At the evGW@r2SCAN level, Y₄C₃ (space group I-43d, no. 220) shows a theoretical band gap Eg of 0.95 eV.
At the HSE06 level, K2NiF4-type Ca2GeO4 (space group I4/mmm) (+0.5% uniaxial strain along [110]) shows a theoretical band gap Eg of 5.07 eV.
At the B1WC level, In3Al3As4Sb2 (space group Cm) shows a theoretical band gap Eg of 0.66 eV.
At the B3PW91 level, C₁₀H₁₀AuN₂Te₈ (space group P-1, no. 2) (remark: doubtful) shows a theoretical band gap Eg of 0.39 eV.
At the r2SCAN level, Ba3Mn2O5 (space group Immm) shows a theoretical band gap Eg of 0.00 eV.
According to LMBJ, NbHf₂LuO₈ (space group I-4m2, no. 119) has a theoretical band gap Eg of 3.43 eV.
According to r2SCAN, Fe5Pt4Ni (space group Pmmm) (+1.2% biaxial strain in the (001) plane) has a theoretical band gap Eg of 0.00 eV.
At the HSE06 level, iridium(III) iodide (space group P-31m, no. 162) shows a theoretical band gap Eg of 2.15 eV. Measurements on IrI3 (C2/m) find a band gap of 1.49 eV (powder, 295 K, diffuse reflectance).